1. BaBiPoTe2 (P4/nmm): r²SCAN+rVV10 heat of formation -0.93 eV per atom
2. Sr2AuH3 (P-3m1, No. 164): HSE heat of formation -0.51 eV per atom
3. KPb3SbTe5 (C2/m, No. 12): r²SCAN+rVV10 heat of formation -0.52 eV per atom
4. ZrNiSi (Pnma): r²SCAN heat of formation -0.94 eV per atom
5. YPtPb (P-62m, No. 189): r²SCAN heat of formation -0.97 eV per atom
6. ThIr2 (I-42d): r²SCAN heat of formation -0.87 eV per atom [experiment: ThIr2 (Fd-3m): formation enthalpy = -234 kJ/mol (give or take 0.035, by high-temperature direct synthesis calorimetry)]
7. Li3FeF6 (R3, No. 146): r²SCANh heat of formation -3.04 eV per atom
8. CsRbTe (P4/nmm, No. 129): r²SCAN+rVV10 heat of formation -1.22 eV per atom
9. InSnCl3 (Pnma, No. 62): r²SCAN+rVV10 heat of formation -1.12 eV per atom
10. NaSr3N (P6_3/mmc, No. 194): r²SCAN+rVV10 heat of formation -0.43 eV per atom
11. CaPb3Br8 (P-43m, No. 215): r²SCAN+rVV10 heat of formation -1.31 eV per atom
12. NO3Br (P2_1, No. 4): r²SCAN+D4 heat of formation -0.07 eV per atom
13. LiLa2VO6 (P21/c): r²SCAN heat of formation -3.20 eV per atom
14. K2SiP2 (Ibam, No. 72): r²SCAN+rVV10 heat of formation -0.61 eV per atom
15. GaSi2As (I-42d, No. 122): r²SCAN heat of formation 0.00 eV per atom
16. SrCoO3 (I4/mmm, No. 139): r²SCAN heat of formation -1.95 eV per atom